DFT results

Calculations on Br substituting for S in 3R-LiTiS2 [R-3m] (12.5% Br) with r2SCAN yield a lattice constant a of 3.511 Å, a cell length c of 18.52 Å, an average distance from the impurity site to the 6 nearest atoms of 2.719 Å and a ΔV_atom/V_atom of 3.482 %.
Calculations on sodium tetrabromogallate (NaGaBr4) [Pnma] with r2SCAN yield a lattice constant a of 13.88 Å, a b-axis lattice constant of 7.509 Å and a cell length c of 7.557 Å.
Calculations on SrLaPt2As2 [P-3m1] with r2SCAN yield a lattice constant a of 4.318 Å, a cell length c of 8.598 Å, a ρ of 9.170 g cm⁻³, an average nearest-neighbour interatomic distance of 2.754 Å and a minimum nearest-neighbour distance of 2.493 Å.
Calculations on substitutional tin on the aluminum site (site 2 of 4) in Ti7Cu3Al4 [P4mm] (x_Sn = 12.5%) with r2SCAN yield a lattice constant a of 2.824 Å, a cell length c of 26.99 Å, an average distance from the impurity site to the 12 nearest atoms of 2.892 Å and a ΔV_atom/V_atom of 1.421 %.
Calculations on Zr substituting for Nb (site 2 of 2) in MnNb2S4Se2 [P3m1] (1 in 8) with rVV10 (remark: not the ground state) yield a lattice constant a of 3.416 Å, a cell length c of 18.75 Å, an average distance from the impurity site to the 6 nearest atoms of 2.576 Å and a ΔV_atom/V_atom of 1.357 %.
Calculations on substitutional aluminum on the tin site in MgLaSn [P6_3/mmc] (1 out of 12) with r2SCAN yield a lattice constant a of 4.842 Å, a cell length c of 16.83 Å, an average distance from the impurity site to the 3 nearest atoms of 2.782 Å and a ΔV_atom/V_atom of -0.649 %.
With r2SCAN, we obtain for substitutional antimony on the lead site (site 1 of 2) in MgPb4S5 [C2/m] (1 out of 12) a lattice constant a of 7.071 Å, a b-axis lattice constant of 4.017 Å, a cell length c of 17.56 Å, an average distance from the impurity site to the 6 nearest atoms of 2.866 Å and a ΔV_atom/V_atom of -0.306 %.
With r2SCAN, we obtain for MnAu5Al [P4/mmm] a lattice constant a of 4.203 Å and a cell length c of 6.991 Å.
Calculations on substitutional rhodium on the iridium site (next to 4 Ir and 8 Nb) in Nb3Ir4Zn [P4/mmm] (1 out of 16) with r2SCAN yield a lattice constant a of 2.884 Å, a cell length c of 14.71 Å, an average distance from the impurity site to the 12 nearest atoms of 2.830 Å and a ΔV_atom/V_atom of -0.070 %.
With r2SCAN, we obtain for Ca2AuCuP2 [P-6m2] a lattice constant a of 4.152 Å and a cell length c of 7.915 Å.
Calculations on Fr2ScInCl6 [Fm-3m] with r2SCAN yield a lattice constant a of 11.04 Å.
With HSE06, we obtain for Bi substituting for As in zinc-blende AlAs [F-43m] (12.5% Bi) a lattice constant a of 5.764 Å, an average distance from the impurity site to the 4 nearest atoms of 2.624 Å and a ΔV_atom/V_atom of 4.378 %.
Calculations on ScSeS [C2/m] with HSE06 yield a lattice constant a of 14.12 Å, a b-axis lattice constant of 3.811 Å, a cell length c of 5.153 Å, a ρ of 3.785 g cm⁻³, an average nearest-neighbour interatomic distance of 2.506 Å and an angle between the a and c axes of the conventional cell of 99.12 °.
With HSE06, we obtain for LiBeSb [P4/nmm] a lattice constant a of 4.037 Å, a cell length c of 6.565 Å, a ρ of 4.275 g cm⁻³, an average nearest-neighbour interatomic distance of 2.639 Å and a mean separation ⟨d⟩ between lithium and its 9 closest neighbors of 2.940 Å.
With r2SCAN, we obtain for substitutional indium on the cadmium site (site 4 of 6) in Cd6HgS4Se3 [R3m] (1 out of 18) a lattice constant a of 4.253 Å, a cell length c of 72.79 Å, an average distance from the impurity site to the 4 nearest atoms of 2.601 Å and a ΔV_atom/V_atom of 0.882 %.
Calculations on MoIr2Co [Amm2] with r2SCAN yield a lattice constant a of 4.305 Å, a b-axis lattice constant of 5.431 Å and a cell length c of 9.353 Å.
Calculations on substitutional bromine on the sulfur site (next to 1 Ag and 3 Ni) in Ni6AgS8 [R-3] (1 out of 16) with r2SCAN yield a lattice constant a of 9.159 Å, a cell length c of 10.21 Å, an average distance from the impurity site to the 4 nearest atoms of 2.607 Å and a ΔV_atom/V_atom of 2.868 %.
Calculations on Sn substituting for As in Ca5As4P4 [C2/m] (1 in 8) with r2SCAN yield a lattice constant a of 7.051 Å, a b-axis lattice constant of 12.26 Å, a cell length c of 7.734 Å, an average distance from the dopant site to its nearest neighbor of 2.512 Å and a ΔV_atom/V_atom of 2.195 %.
With PBEsol, we obtain for substitutional hafnium on the vanadium site in Ag2VPO6 [C2/m] (1 out of 4) a lattice constant a of 12.82 Å, a b-axis lattice constant of 6.352 Å, a cell length c of 6.188 Å, an average distance from the impurity site to the 2 nearest atoms of 1.981 Å and a ΔV_atom/V_atom of 2.991 %.
Calculations on substitutional lead on the gallium site in UGa3 [Pm-3m] (1 out of 24) with PBEsol yield a lattice constant a of 4.222 Å, an average distance from the impurity site to the 12 nearest atoms of 3.064 Å and a ΔV_atom/V_atom of 1.701 %.
With r2SCAN, we obtain for CoSi4 [P3_121] a lattice constant a of 5.713 Å and a cell length c of 7.242 Å.
Calculations on substitutional silver on the magnesium site in Cs2SrMgBi2 [P-4m2] (1 out of 4) with r2SCAN yield a lattice constant a of 5.397 Å, a cell length c of 9.125 Å, an average distance from the impurity site to the 4 nearest atoms of 3.303 Å and a ΔV_atom/V_atom of -0.381 %.
Calculations on MgPb3Sn2Se6 [P3m1] with r2SCAN yield a lattice constant a of 4.242 Å and a cell length c of 20.98 Å.
Calculations on substitutional rhenium on the manganese site (site 1 of 2) in Mn4AuC2As [P-6m2] (1 out of 16) with r2SCAN yield a lattice constant a of 3.010 Å, a cell length c of 12.25 Å, an average distance from the impurity site to the 3 nearest atoms of 2.035 Å and a ΔV_atom/V_atom of 1.687 %.
With HSE06, we obtain for substitutional lead on the tin site in ZnSnPAs [I2_12_12_1] (x_Pb = 25%) a lattice constant a of 5.776 Å, a b-axis lattice constant of 5.807 Å, a cell length c of 11.64 Å and an average distance from the impurity site to the 4 nearest atoms of 2.641 Å.
Calculations on Mo substituting for V in A15 V3Ge [Pm-3n] (16.7% Mo) with r2SCAN yield a lattice constant a of 4.769 Å, an average distance from the impurity site to the 14 nearest atoms of 2.772 Å and a ΔV_atom/V_atom of 2.118 %.
In the lab, Ba3IrC3N3 (P63/m) shows a = 9.228, c = 5.788 Å (293 K, neutron powder diffraction). With r2SCAN, we obtain for Ba3IrC3N3 [P6_3/m] a lattice constant a of 9.267 Å and a cell length c of 5.793 Å.
With PBEsol, we obtain for substitutional gold on the nickel site in CrMn2Ni [Fm-3m] (1 out of 8) (remark: doubtful) a lattice constant a of 5.692 Å, an average distance from the impurity site to the 8 nearest atoms of 2.568 Å and a ΔV_atom/V_atom of 2.445 %.
With r2SCAN, we obtain for substitutional silicon on the germanium site in Hf3Ge [P1] (1 out of 8) a lattice constant a of 5.429 Å, a b-axis lattice constant of 8.195 Å, a cell length c of 8.188 Å, an average distance from the impurity site to the 9 nearest atoms of 2.802 Å and a ΔV_atom/V_atom of -0.292 %.
With r2SCAN, we obtain for Pt9CuZn2 [P4/mmm] a lattice constant a of 3.885 Å and a cell length c of 11.65 Å.
With r2SCAN, we obtain for Si substituting for P (next to 4 Al) in In2Al5P3As4 [R3m] (1 in 9) a lattice constant a of 4.055 Å, a cell length c of 69.25 Å, an average distance from the impurity site to the 4 nearest atoms of 2.469 Å and a ΔV_atom/V_atom of 0.652 %.
Calculations on substitutional gallium on the zinc site (site 2 of 3) in CdZnSSe [Pmm2] (1 out of 6) with r2SCAN yield a lattice constant a of 4.055 Å, a b-axis lattice constant of 4.115 Å, a cell length c of 17.48 Å, an average distance from the impurity site to the 4 nearest atoms of 2.438 Å and a ΔV_atom/V_atom of 1.705 %.